Calculated properties

With r2SCAN+rVV10, we obtain for the (01-11) surface of Cu6I5Br (P3m1) a surface energy γ of 0.2 J/m².

Calculations on monoclinic Cu₂GeS₃ (No. 9) with r2SCAN+rVV10 yield a ΔHf of -0.4 eV atom⁻¹. Measurements on it find a formation enthalpy of -214 kJ/mol (by electromotive force measurements).